Computed values

## ordered Cd0.5Zn0.5S in P3m1, (11-20)-plane biaxial strain: +4.5%
MACE-MPA-0+D3(BJ) (machine-learned potential) results
volume: 23.4 Å³/atom

## Pb6SSe5 in P2/m
SevenNet-l3i5 (machine-learned potential) results
volume: 29.6 Å³/atom

## MgSiAs2 in Pna21
PET-MAD-S 1.6 (machine-learned potential) results
volume: 23.6 Å³/atom

## Sc3C2F in P-3m1, P-3m1 order with 33% unlike pairs
r²SCAN results
volume: 13.2 Å³/atom

## Fe6PtO8 in C2/m
PBE+U results
volume: 14.7 Å³/atom

## Li2TaNbO6 in R-3
PBEsol results
volume: 10.5 Å³/atom

## Fe3GaN in Pm-3m
MACE-MPA-0 (machine-learned potential) results
volume: 10.6 Å³/atom

## PbMnI4 in R-3m
PBE+D3(BJ) results
volume: 36.5 Å³/atom

## RuCoAl2 in P4/mmm
SevenNet-l3i5 (machine-learned potential) results
volume: 12.7 Å³/atom

## CSi5 in P3m1
PBEsol results
volume: 16.6 Å³/atom

## GaB5N3P3 in P3m1, P = 1.5 GPa
r2SCAN+D3(BJ) results
volume: 9.6 Å³/atom

## Ga7N2P5 in R3m, (0001)-plane biaxial strain: +1%
LDA results
volume: 17.6 Å³/atom

## YAl5N6 in P-3m1
LDA results
volume: 9.0 Å³/atom

## Ta2VSi6 in C222
PBEsol results
volume: 13.8 Å³/atom

## orthorhombic TiNiSi in Pnma
PBEsol results
volume: 12.8 Å³/atom
experiment: volume = 13.19 Å³/atom (diffraction)

## PbSnO3 in R3c
PET-OMat-S (machine-learned potential) results
volume: 14.2 Å³/atom
experiment: PbSnO3 (Fd-3m): volume = 15.39 Å³/atom (diffraction)